Q: What does GW (G0W0@PBE) give for InGa2AlAs4 (P-4m2)?
A: The calculated energy band gap is 1.11 eV.

Experiment gives Sc (P63/mmc) a resistivity of 70.9 μΩ cm (in the basal plane, 295 K, handbook value) and a resistivity of 30 μΩ cm (hcp, along c, 298 K).
Q: What does r²SCAN give for hcp scandium?
A: The e-ph resistivity at 300 K (I ∥ ab) is 84.45 μΩ-cm, the e-ph resistivity at 300 K (I ∥ c) is 35.02 μΩ-cm, the EPC constant λ is 0.631 and the average distance an electron travels between collisions at 300 K is 1.877 nm.